Q: What does GGA-PBEsol give for intermetallic MnFe<sub>2</sub>Co<sub>4</sub>Ni<sub>5</sub> [Pmmm] (P = 12 GPa)?
A: The calculated energy gap is 0.00 eV.

Q: What does MACE-MPA-0 (machine-learned potential) give for Pt4GeSi [C2/m] (remark: doubtful; without LO-TO splitting)?
A: The ω<sub>max</sub>(Γ) is 337 1/cm.

Task: estimate the SCAN result for AlBN<sub>2</sub> [R3m] (P = 10 GPa).
Answer: calculated energy gap 3.69 eV

Q: What does MACE-MPA-0 (machine-learned potential) give for SiO2 [P6222] (+1.5% biaxial strain in the (10-10) plane)?
A: The lowest zone-centre optic mode frequency (negative when imaginary) is 16.09 1/cm.

Q: What does r²SCAN give for PdIn [Pm-3m]?
A: The DOS within ~0.2 eV of E<sub>F</sub> is 0.310 states/eV per atom, the avg. Fermi velocity v<sub>F</sub> is 11.68 10⁵ m/s, the G<sub>H</sub> is 34.11 GPa, the aggregate Young's modulus Y (VRH) is 94.23 GPa, the C<sub>11</sub> is 154.0 GPa and the C<sub>12</sub> is 121.2 GPa.

Q: What does LDA give for PbGe [F-43m] (on the lattice of SnGe) (remark: without LO-TO splitting)?
A: The ω<sub>max</sub>(Γ) is 211 1/cm.

Task: estimate the GGA-PBE result for titanium(III) nitride.
Answer: incompressibility 278 GPa
As measured, TiN (Fm-3m) has a bulk modulus of 292 GPa.

Task: estimate the BLYP result for ordered Hf<sub>0.25</sub>Zr<sub>0.75</sub> [P6<sub>3</sub>/mmc] ((0001) in-plane biaxial strain of -0.8%).
Answer: DOS within ~0.2 eV of E<sub>F</sub> 0.971 states/eV per atom

Task: estimate the r²SCAN result for LiH [Fm-3m] (-1.5% uniaxial strain along [110]) (remark: without LO-TO splitting).
Answer: ω<sub>max</sub>(Γ) 637 1/cm
As measured, unstrained LiH (Fm-3m) has a highest zone-centre phonon of 592.4 cm⁻¹.

Task: estimate the revTPSS result for ordered Na<sub>0.5</sub>Li<sub>0.5</sub>S [P6<sub>3</sub>/mmc].
Answer: V/N 19.6 Å³ per atom

Q: What does GGA-PBE give for the cesium lead tin iodide Cs<sub>2</sub>PbSnI<sub>6</sub> [P4/m] ((001) in-plane biaxial strain of -1.2%)?
A: The harmonic average of the effective mass of holes over crystal directions is 0.112 m_0.

Task: estimate the PET-MAD-S 1.6 (machine-learned potential) result for gamma-molybdenum monocarbide [P-6m2].
Answer: ΔE<sub>f</sub> -0.20 eV per atom
In the lab, it shows a formation enthalpy of -8.4 kJ/mol (simple hexagonal, 298 K).

Q: What does MACE-MPA-0+D3(BJ) (machine-learned potential) give for the scandium copper gallium oxide ScCu<sub>2</sub>GaO<sub>4</sub> [P-3m1]?
A: The C<sub>44</sub> is 19.93 GPa, the isotropic Poisson ratio (VRH) is 0.355, the polycrystalline longitudinal sound velocity is 5.967 km/s, the transverse acoustic velocity v<sub>T</sub> in polycrystalline form is 2.831 km/s and the Debye temperature from elastic constants is 413.1 K.

Q: What does LDA give for the cesium manganese phosphide CsMn<sub>2</sub>P<sub>2</sub> [I4/mmm]?
A: The DOS within ~0.2 eV of E<sub>F</sub> is 0.629 states/eV per atom, the spin polarization near E<sub>F</sub> is -65.77 % and the largest local spin magnetic moment μ<sub>spin</sub> is 1.942 Bohr magnetons.
When it is measured, the ordered moment is 2.94 μB (for Mn, 3.5 K, neutron powder diffraction).

Task: estimate the vdW-DF-cx result for wurtzite CdTe [P63mc] (at 1 GPa).
Answer: V/N 33.6 Å³ per atom
When CdTe (F-43m) at ambient pressure is measured, the volume is 34.01 Å³/atom (diffraction).

Task: estimate the LDA result for Ge<sub>2</sub>CO<sub>2</sub> [I-4m2] (remark: doubtful: it includes the strain energy of another functional's geometry).
Answer: ΔE<sub>f</sub> -0.83 eV per atom

Q: What does RPBE give for V<sub>2</sub>Se<sub>8</sub>I [I422] (uniaxial strain ∥ [110]: +1.5%) (remark: doubtful: the gap is so narrow that the bands may be crossed or inverted)?
A: The calculated minimum direct energy gap is 0.109 eV.

Task: estimate the GGA-PBEsol result for ordered Ga<sub>0.2</sub>Al<sub>0.8</sub>P<sub>0.8</sub>As<sub>0.2</sub> [R3m] (P = 4 GPa).
Answer: lowest zone-centre optic mode frequency (negative when imaginary) 53.52 1/cm, mean electronic dielectric constant ε<sub>∞</sub> 8.881, zero-frequency electronic refractive index (directional average) 2.980 and optical anisotropy Δn (n<sub>e</sub> − n<sub>o</sub>) -0.006

Task: estimate the LDA result for Ti<sub>2</sub>Nb<sub>2</sub>CN<sub>3</sub> [I4/mmm] (shear strain of +2.4% between the [110] and [001] directions).
Answer: DOS within ~0.2 eV of E<sub>F</sub> 0.407 states/eV per atom, strain energy 2.860 meV per atom and shearing stress 3.803 GPa

Task: estimate the r²SCAN result for the lead zinc oxide PbZnO<sub>2</sub> [P4mm].
Answer: calculated energy gap 1.75 eV

Task: estimate the PET-OMat-S (machine-learned potential) result for the gadolinium cobalt silver boride GdCoAgB<sub>2</sub> [I-4m2].
Answer: C<sub>44</sub> 75.67 GPa, isotropic Poisson ratio (VRH) 0.303, polycrystalline longitudinal sound velocity 5.127 km/s, transverse acoustic velocity v<sub>T</sub> in polycrystalline form 2.723 km/s and Debye temperature from elastic constants 385.1 K

Task: estimate the PET-MAD-S 1.6 (machine-learned potential) result for InBN<sub>2</sub> [R3m].
Answer: lowest zone-centre optic mode frequency (negative when imaginary) 161.5 1/cm

Q: What does rev-vdW-DF2 give for the lithium tin carbide LiSn<sub>2</sub>C<sub>4</sub> [Amm2]?
A: The V/N is 14.9 Å³ per atom.

Q: What does MACE-MPA-0 (machine-learned potential) give for MgZn3Te4 [P63mc]?
A: The ΔE<sub>f</sub> is -0.59 eV per atom.

Task: estimate the LDA result for zinc-blende GaSb [F-43m].
Answer: G<sub>H</sub> 34.59 GPa, aggregate Young's modulus Y (VRH) 86.04 GPa, C<sub>11</sub> 88.72 GPa, C<sub>12</sub> 39.60 GPa, C<sub>44</sub> 43.50 GPa and isotropic Poisson ratio (VRH) 0.244
Measurements on it find a shear modulus of 34.2 GPa (isotropic average of measured elastic constants), a Young's modulus of 76 GPa (cubic, 298 K), a C11 of 88.49 GPa (zincblende, single crystal, 298 K), a C12 of 40.4 GPa (single crystal, 298 K, adiabatic), a C44 of 43.2 GPa (ZnS type, single crystal, adiabatic) and a Poisson's ratio of 0.31 (zincblende).

Q: What does SevenNet-l3i5 (machine-learned potential) give for WMoRuB2 [Cmmm]?
A: The lowest zone-centre optic mode frequency (negative when imaginary) is 84.46 1/cm.

Task: estimate the GFN1-xTB (tight binding) result for Mo6CaS8 [R-3] (+1.6% uniaxial strain along [0001], other dimensions held).
Answer: DOS within ~0.4 eV of E<sub>F</sub> 0.562 states/eV per atom, strain energy 2.636 meV per atom and uniaxial stress σ (positive in tension) 2.766 GPa

Task: estimate the GGA-PBEsol result for ZrTi7N4 [Cm] (-2% biaxial strain in the (001) plane).
Answer: DOS within ~0.4 eV of E<sub>F</sub> 0.517 states/eV per atom, strain energy 10.26 meV per atom and mean in-plane stress σ<sub>∥</sub> (positive = tensile) -6.495 GPa

Task: estimate the HSE06@PBE result for carbon dioxide [Ima2].
Answer: calculated energy gap 9.44 eV

Task: estimate the r²SCAN result for the lithium chromium oxide Li<sub>2</sub>CrO<sub>3</sub> [Cc].
Answer: total magnetic moment per atom 0.33 μB/atom

Q: What does GGA-PBE give for TaNbMo2P4 [Amm2]?
A: The DOS within ~0.2 eV of E<sub>F</sub> is 0.479 states/eV per atom.

Task: estimate the r²SCAN result for a sheet of InGaSSe (+1% biaxial strain in its plane) (remark: doubtful).
Answer: EA 4.48 eV